Computed values

hexagonal BaGeSi3O9 in #188; r2SCAN meta-GGA (remark: without LO-TO splitting); maximum zone-center phonon frequency (no LO-TO splitting): 1150 1/cm
YBi2MnO6 in P1; r²SCAN+U (remark: without LO-TO splitting); maximum zone-center phonon frequency (no LO-TO splitting): 662 1/cm
orthorhombic AgNbS3 in #63; r2SCAN meta-GGA (remark: without LO-TO splitting); maximum zone-center phonon frequency (no LO-TO splitting): 373 1/cm
tetragonal Ag2CdGeTe4 in #82; r²SCAN+rVV10 (remark: without LO-TO splitting); maximum zone-center phonon frequency (no LO-TO splitting): 215 1/cm
hexagonal Zr5Sb4 in #193; r2SCAN meta-GGA (remark: without LO-TO splitting); maximum zone-center phonon frequency (no LO-TO splitting): 252 1/cm
monoclinic Ba2Cu(OH)6 in #14; r2SCAN meta-GGA (remark: without LO-TO splitting); maximum zone-center phonon frequency (no LO-TO splitting): 3710 1/cm
rhombohedral CoAuS2 in #166; r2SCAN meta-GGA (remark: without LO-TO splitting); maximum zone-center phonon frequency (no LO-TO splitting): 439 1/cm
orthorhombic La2InSbO7 in #74; r2SCAN meta-GGA (remark: without LO-TO splitting); maximum zone-center phonon frequency (no LO-TO splitting): 722 1/cm
monoclinic CaMg5S6 in #12; r2SCAN meta-GGA (remark: without LO-TO splitting); maximum zone-center phonon frequency (no LO-TO splitting): 350 1/cm
trigonal ordered MgTe0.5S0.5 in #156; r²SCAN+rVV10 (remark: without LO-TO splitting); maximum zone-center phonon frequency (no LO-TO splitting): 351 1/cm
orthorhombic AuF4 in #43; r2SCAN meta-GGA (remark: without LO-TO splitting); maximum zone-center phonon frequency (no LO-TO splitting): 635 1/cm
cubic ordered Cd0.25Zn0.75S in #215; r2SCAN meta-GGA (remark: without LO-TO splitting); maximum zone-center phonon frequency (no LO-TO splitting): 324 1/cm
Tm2O3 in Ia-3; r2SCAN meta-GGA (remark: without LO-TO splitting); maximum zone-center phonon frequency (no LO-TO splitting): 616 1/cm [lab value: highest zone-centre phonon 604 cm⁻¹ (powder, Raman)]
trigonal YPdTeO6 in #163; r2SCAN meta-GGA (remark: has imaginary modes; without LO-TO splitting); maximum zone-center phonon frequency (no LO-TO splitting): 715 1/cm
orthorhombic AlOCl in #59; r²SCAN+rVV10 (remark: without LO-TO splitting); maximum zone-center phonon frequency (no LO-TO splitting): 819 1/cm
GaVO4 in Pnc2; r2SCAN meta-GGA (remark: without LO-TO splitting); maximum zone-center phonon frequency (no LO-TO splitting): 887 1/cm